How well do first-principles methods describe alpha-SnSe?

Electronic dielectric constant: measured: 16 (single crystal, along c, 295 K, far-infrared reflectance); 18 (single crystal, along b, 295 K, far-infrared reflectance) | calculated: r²SCAN, on the r²SCAN+rVV10 structure 15.1; RPBE 12.2; r²SCAN+rVV10 with independent particles and HSE06's gap, on the r²SCAN+rVV10 structure 14.8; r²SCAN with independent particles and G0W0's gap 17.64; HSE06, on the structure from r²SCAN+rVV10 14.44; PBE+D3 22.7; PBE0 12.7; HSE06 13.4; PBEsol 24.5; r2SCAN 15.09; PBE 17.4; LDA 26; r²SCANh 12; r²SCAN+rVV10 shifted to the HSE06 gap 14.7
Young's modulus: measured: 39 GPa (α); 26.4 GPa (ultrasonic pulse echo) | calculated: revPBE+D3 62.6 GPa; vdW-DF3-opt2 48.7 GPa; PBE+D3 55 GPa; rVV10 39.6 GPa; r2SCAN 39 GPa; rev-vdW-DF2 45.66 GPa; vdW-DF-cx 55.9 GPa; LDA 57.78 GPa; PBE0 42.2 GPa; PBEsol 55.9 GPa; r²SCANh 39.8 GPa; AM05 49.9 GPa; optB88-vdW 41.5 GPa; PBE 36.2 GPa
Shear modulus: measured: 16 GPa (α); 9.7 GPa (ultrasonic pulse echo) | calculated: LDA 22.86 GPa; HSE06+D3 28.3 GPa; PBEsol 22.4 GPa; r2SCAN 16 GPa; rev-vdW-DF2 18.36 GPa; r²SCAN+D3 19 GPa; rVV10 15.52 GPa; SCAN 16.2 GPa; r²SCAN0 17.2 GPa; PBE0 17.5 GPa; optB88-vdW 16.6 GPa; HSEsol 22.6 GPa; PBE 14.6 GPa; vdW-DF2 8.66 GPa